orthorhombic MgO5Zn4 (Imm2); MACE-MPA-0 (machine-learned potential); volume: 12.4 Å³ per atom
TiVGe4 (F222); GGA-PBE; volume: 15.5 Å³ per atom
B1 strontium selenide; MS2; volume: 30.7 Å³ per atom; vs lab value: volume 30.23 Å³/atom (diffraction)
rutile hafnia; GGA-PBEsol; volume: 12.3 Å³ per atom; vs lab value: HfO2 (P21/c): volume 11.53 Å³/atom (diffraction)